We ran MACE-MPA-0 (machine-learned potential) on Si13C [Imm2] (at 15 GPa) and found that its average volume per atom is 16 A^3/atom.
We ran MS-PBEl on D019 Fe3Ga and found that its density of states N(E) averaged over approximately EF ± 0.2 eV is 0.540 states/eV per atom, its spin polarisation near the Fermi level is -45.22 % and its largest local magnetic moment (spin contribution) is 2.307 μB. Experiment gives Fe3Ga (Fm-3m) an ordered moment of 1.7 μB (for Fe).